Calculated properties

Within PBEsol, tetragonal Nb1 O6 Pb2 Zr1 (#123) (+2% uniaxial strain along [001]) is found to have a lattice constant a of 4.067 Å, a lattice constant c of 8.328 Å, a crystallographic density Dx of 8.373 g/cm³, a ⟨dNN⟩ of 2.199 Å, a shortest O nearest-neighbour distance of 2.022 Å and a distance from O to its farthest first-shell neighbor of 2.142 Å.
In the lab, Si3N4 (P31c) shows a = 7.759, c = 5.613 Å (α) and a density of 3.2 g/cm³ (α, ceramic, hot pressed). α-Si3N4 was studied in PBE, where its lattice constant a equals 7.812 Å, its lattice constant c equals 5.662 Å, its crystallographic density Dx equals 3.114 g/cm³ and its ⟨dNN⟩ equals 1.740 Å.
orthorhombic Ca2 O5 Zn3 (#71) (at 8 GPa) was studied in PBE, where its lattice constant a equals 3.099 Å, its unit cell dimension b equals 4.134 Å, its lattice constant c equals 18.09 Å, its crystallographic density Dx equals 5.107 g/cm³, its ⟨dNN⟩ equals 2.067 Å and its shortest O nearest-neighbour distance equals 1.908 Å.
tetragonal Gd5 Sn1 Zn2 (#140) was studied in PBE+U, where its lattice constant a equals 8.234 Å and its lattice constant c equals 12.97 Å.
TaNbRu2 (P4/mmm) was studied in PBEsol, where its lattice constant a equals 3.031 Å, its lattice constant c equals 6.771 Å, its crystallographic density Dx equals 12.71 g/cm³, its ⟨dNN⟩ equals 2.698 Å, its shortest Ru nearest-neighbour distance equals 2.663 Å and its distance from Ru to its farthest first-shell neighbor equals 3.161 Å.
monoclinic In2 O3 S3 V2 (#5) (+1.6% biaxial strain in the (001) plane) was studied in PBE, where its lattice constant a equals 11.00 Å, its unit cell dimension b equals 5.853 Å, its lattice constant c equals 6.231 Å, its crystallographic density Dx equals 4.548 g/cm³, its ⟨dNN⟩ equals 2.156 Å and its shortest O nearest-neighbour distance equals 1.906 Å.
Within LDA, rhombohedral Al3 As5 In2 (#160) (+3% biaxial strain in the (0001) plane) is found to have a lattice constant a of 4.218 Å, a lattice constant c of 49.40 Å, a crystallographic density Dx of 4.485 g/cm³, a ⟨dNN⟩ of 2.498 Å, a shortest Al nearest-neighbour distance of 2.432 Å and a distance from Al to its farthest first-shell neighbor of 2.538 Å.
trigonal C1 Ge1 Si1 Sn1 (#156) was studied in PBEsol, where its lattice constant a equals 3.311 Å, its lattice constant c equals 14.95 Å, its crystallographic density Dx equals 5.416 g/cm³ and its ⟨dNN⟩ equals 2.212 Å.
BaAl2SnO6 (R32) (at 1.5 GPa) was studied in PBE, where its lattice constant a equals 5.394 Å, its lattice constant c equals 13.52 Å, its crystallographic density Dx equals 5.934 g/cm³, its ⟨dNN⟩ equals 2.013 Å, its shortest Sn nearest-neighbour distance equals 2.073 Å and its distance from Sn to its farthest first-shell neighbor equals 2.073 Å.
Within PBE, tetragonal Ba2 Hf1 O6 Ta1 (#123) (-2.4% uniaxial strain along [001]) is found to have a lattice constant a of 4.190 Å, a lattice constant c of 8.146 Å, a crystallographic density Dx of 8.479 g/cm³, a ⟨dNN⟩ of 2.228 Å, a shortest Ta nearest-neighbour distance of 1.998 Å and a distance from Ta to its farthest first-shell neighbor of 2.095 Å.
cubic Pt4 Y1 Zr1 (#216) (at 15 GPa) was studied in PBEsol, where its lattice constant a equals 7.358 Å, its crystallographic density Dx equals 16.01 g/cm³ and its ⟨dNN⟩ equals 2.750 Å.
Within PBEsol, tetragonal Ag2 Ba1 O2 (#141) (+0.5% biaxial strain in the (110) plane) is found to have a lattice constant a of 5.813 Å, a lattice constant c of 10.82 Å, a crystallographic density Dx of 6.995 g/cm³, a ⟨dNN⟩ of 2.167 Å, a shortest Ag nearest-neighbour distance of 2.058 Å and a distance from Ag to its farthest first-shell neighbor of 2.058 Å.
Within r2SCAN, monoclinic Co1 Ir2 Ni5 Si8 (#6) is found to have a lattice constant a of 7.835 Å, a unit cell dimension b of 3.280 Å, a lattice constant c of 7.837 Å, a crystallographic density Dx of 7.968 g/cm³, a ⟨dNN⟩ of 2.288 Å and a lattice parameter β (conventional cell) of 95.75 °.
Within r2SCAN, FeB2 (Pnma) (+2% biaxial strain in the (010) plane) is found to have a lattice constant a of 4.888 Å, a unit cell dimension b of 4.744 Å, a lattice constant c of 3.790 Å, a crystallographic density Dx of 5.855 g/cm³, a ⟨dNN⟩ of 1.828 Å and a shortest B nearest-neighbour distance of 1.730 Å.
trigonal Mo1 Re1 S2 Te2 (#156) (-1.5% biaxial strain in the (0001) plane) was studied in PBE+D3(BJ), where its lattice constant a equals 3.235 Å, its lattice constant c equals 12.99 Å, its crystallographic density Dx equals 8.485 g/cm³, its ⟨dNN⟩ equals 2.500 Å, its shortest S nearest-neighbour distance equals 2.357 Å and its distance from S to its farthest first-shell neighbor equals 2.397 Å.
Within LDA, hexagonal Cd1 F1 Hg1 P1 (#187) is found to have a lattice constant a of 4.248 Å, a lattice constant c of 5.205 Å, a crystallographic density Dx of 7.412 g/cm³ and a ⟨dNN⟩ of 2.452 Å.
Within PBE, FePtPdNi (Pmmm) (-1% uniaxial strain along [001]) is found to have a lattice constant a of 3.697 Å, a unit cell dimension b of 3.860 Å, a lattice constant c of 3.827 Å, a crystallographic density Dx of 12.65 g/cm³, a ⟨dNN⟩ of 2.661 Å and a shortest Pd nearest-neighbour distance of 2.661 Å.
As measured, GdRu2SiC (Cmcm) has a = 3.83, b = 11.069, c = 7.157 Å (293 K, diffraction, on the paper's own axes). GdRu2SiC (Cmcm) was studied in PBE+U, where its lattice constant a equals 3.858 Å, its unit cell dimension b equals 11.10 Å and its lattice constant c equals 7.168 Å.
An isolated sheet of Cu1 O1 was studied in PBEsol, where its lattice constant a equals 3.813 Å, its ⟨dNN⟩ equals 1.924 Å and its vertical height h between the lowest and highest atoms equals 0.514 Å.
When NdTaO4 (P2/c) is measured, a = 5.244, b = 5.597, c = 5.428 Å (X-ray diffraction, on the paper's own axes). Within PBEsol, M′-type NdTaO4 is found to have a lattice constant a of 5.208 Å, a unit cell dimension b of 5.577 Å, a lattice constant c of 5.383 Å, a crystallographic density Dx of 8.330 g/cm³, a ⟨dNN⟩ of 1.997 Å and a lattice parameter β (conventional cell) of 97.14 °.
Within PBE+D3(BJ), trigonal Pt1 S1 Se1 (#156) (P3m1 order with 25% unlike pairs) is found to have a lattice constant a of 3.638 Å, a lattice constant c of 10.33 Å, a crystallographic density Dx of 8.585 g/cm³ and a ⟨dNN⟩ of 2.454 Å.
orthorhombic Mo1 Se8 W3 (#25) was studied in PBE+D3(BJ), where its lattice constant a equals 3.277 Å, its unit cell dimension b equals 12.76 Å, its lattice constant c equals 5.677 Å, its crystallographic density Dx equals 8.950 g/cm³, its ⟨dNN⟩ equals 2.531 Å and its shortest Mo nearest-neighbour distance equals 2.527 Å.
GaBP2 (P3m1) was studied in r2SCAN, where its lattice constant a equals 3.506 Å, its lattice constant c equals 5.920 Å, its crystallographic density Dx equals 3.753 g/cm³ and its ⟨dNN⟩ equals 2.082 Å.
orthorhombic C1 Ca1 Fe1 O4 (#66) was studied in PBE+U, where its lattice constant a equals 8.907 Å, its unit cell dimension b equals 14.51 Å and its lattice constant c equals 6.583 Å.